Calculated properties

crystal & symmetry & case & functional & remark & result & measured \\
\hline
SnGeTeS3 & P1 & - & PET-MAD-S 1.6+D3(BJ) (machine-learned potential) & - & G_VRH 12.85 GPa; polycrystalline Young's modulus (Hill) 32.23 GPa; maximum phonon frequency at Γ (simulation cell) 375.2 cm⁻¹; excess enthalpy over a mechanical mixture of I-4 SnGeS4 and I-4 SnGeTe4 8.872 meV per atom; Poisson's ratio (Voigt–Reuss–Hill average) 0.254; aggregate compressional wave velocity VP 3.075 km s⁻¹ & - \\
HfZr2Zn3 & #123 & (110) face, 4.6 Å film & PBEsol & - & workfunction 4.2 eV & - \\
β-MgMoO4 & C2/m & Ru substituting for Mg (site 1 of 2), 1 in 4 & r²SCAN0 & doubtful & computed largest energy gap near the Fermi level 3.544 eV & MgMoO4 (C2/m): optical gap = 4.97 eV (the energy at which the edge's Urbach tails converge, from 100 to 500 K, by optical absorption, on a single crystal) \\
Sn5Ge4Si3 & #8 & neutral Si_Sn (next to 1 Ge, 1 Si and 2 Sn), 36-atom cell & r²SCAN+SOC & - & D(E) averaged from about 0.4 eV below to about 0.4 eV above EF 0.101 states/eV per atom & - \\
FeCr2Se4 & #12 & - & PBEsol & - & D(E) averaged from about 0.2 eV below to about 0.2 eV above EF 0.634 states/eV per atom; spin polarization P close to the Fermi level 47.36 %; maximum local spin moment 2.729 μB & ordered moment = 3.4 μB (monoclinic, for Fe, neutron diffraction) \\
HgTeSe2 & #12 & atomically thin sheet, 3 layers & rVV10 & - & cleavage energy Ecl 0.6 J/m^2 & - \\
Nb2CuAl3 & P63/mmc & (10-10) surface, 8.8 Å film & HSE06 & - & D(E) averaged from about 0.2 eV below to about 0.2 eV above EF 0.441 states/eV per atom & - \\
RbKPb2I6 & #146 & S_I (site 1 of 2), 1 in 18 & HSE06 & - & computed largest energy gap near the Fermi level 2.199 eV; computed E_LUMO − E_HOMO 0.000 eV & - \\
Co2PdNi & P-6m2 & (11-20) surface, 5.1 Å film & HSE06 & doubtful: the cells may be in different spin or electronic states, so their differences needn't come from the stated change & D(E) averaged from about 0.2 eV below to about 0.2 eV above EF 0.167 states/eV per atom; spin polarization P close to the Fermi level 68.24 %; maximum local spin moment 2.267 μB & - \\
PdCuSn & #139 & (001) face, 20.3 Å film & optB86b-vdW & - & workfunction 4.6 eV & - \\
BaCuBi & #109 & - & HISS & doubtful & computed energy band gap 0.5 eV & - \\
CdZn3S3Se & #8 & (010) face, 9.8 Å film & PBEsol & - & E_vac − E_CBM 3.9 eV & - \\
NbKRb$_2$O$_4$ & I-42m, No. 121 & neutral Rb-on-K antisite, 32-atom cell, from the pure elements & r²SCAN+D3(BJ) & - & energy of formation 0.1 eV & - \\
CoPt4Pd & #123 & (110) face, 3.8 Å film & r²SCAN & - & D(E) averaged from about 0.2 eV below to about 0.2 eV above EF 1.273 states/eV per atom; spin polarization P close to the Fermi level -23.27 %; maximum local spin moment 2.310 μB & - \\
Zn4SSeTe2 & R3m & neutral S-on-Te antisite (site 1 of 2), 32-atom cell & HSE06 & - & average nearest-neighbor outward relaxation at the defect site -0.203 Å; greatest distance moved by any host atom 0.268 Å & - \\
Cs3Au2I & P4/mmm & Zn substituting for Au, 25% Zn & DD-RSH-CAM & doubtful: a missing or small moment may come from starting with too little spin, or none & computed largest energy gap near the Fermi level 1.106 eV; net magnetic moment of the simulation cell (spin only) 0.000 μB; maximum local spin moment 0.000 μB & - \\